Computed values

L21 Co$_2$VSi was studied in r²SCAN (remark: without LO-TO splitting), where its highest zone-center phonon frequency equals 329 cm-1. Within HSE06 with spin–orbit coupling, negative charge carriers (e⁻) in Sr$_3$SiO$_5$ (P4/ncc) is found to have a Seebeck coefficient at 900 K (doping 1e+18 per cm³) of -525 μV/K, a Seebeck coefficient at 900 K (doping 1e+19 per cm³) of -329 μV/K and a Seebeck coefficient at 900 K (doping 1e+20 per cm³) of -151 μV/K. Within r2SCAN+rVV10, ZnBeTe$_2$ (Pmc2$_1$) is found to have a mean phonon frequency (Zn) of 147 cm-1, a mean phonon frequency (Be) of 421 cm-1 and a mean phonon frequency (Te) of 118 cm-1. Within r²SCAN, Cu2CdSiSe4 (Pmn21) is found to have a rms displacement along one axis (Si, 0 K) of 4.8 pm, a rms displacement along one axis (Si, 300 K) of 9.2 pm, a rms displacement along one axis (Cu, 0 K) of 5.4 pm, a rms displacement along one axis (Cu, 300 K) of 13.5 pm, a rms displacement along one axis (Se, 0 K) of 4.3 pm and a rms displacement along one axis (Se, 300 K) of 10.2 pm. When Pd2Si (P-62m) is measured, the linear thermal expansion coefficient is 15.5 10⁻⁶/K and the volume is 13.94 Å³/atom (diffraction). Within r²SCAN, palladosilicide (Pd$_2$Si) is found to have a mean linear thermal expansion at 300 K of 13.4 ppm/K, a fully quasi harmonic thermal expansion at 300 K of 15.2 ppm/K, a mean Gruneisen parameter at 300 K of 2.73, a thermal pressure at 300 K of 7.4 MPa/K, a zero point swelling of 0.47 % of volume and a volume at 300 K of 14.30 Å³/atom. KScMo2O8 (P-3m1) was studied in r²SCAN, where its static dielectric constant equals 8.3. Within r²SCAN, ZnAs$_2$O$_4$ (P4$_2$/mbc) (T/K = 600) is found to have a median speed (heat carriers along the worst direction) of 1.8 km/s and a median lifetime (heat carriers along the worst direction) of 3.4 ps. Within r²SCAN, Ag$_2$O$_3$ (Fdd2) (T/K = 600) is found to have a median free path (heat carriers) of 36 nm, a median speed (heat carriers) of 2.5 km/s and a median lifetime (heat carriers) of 14 ps.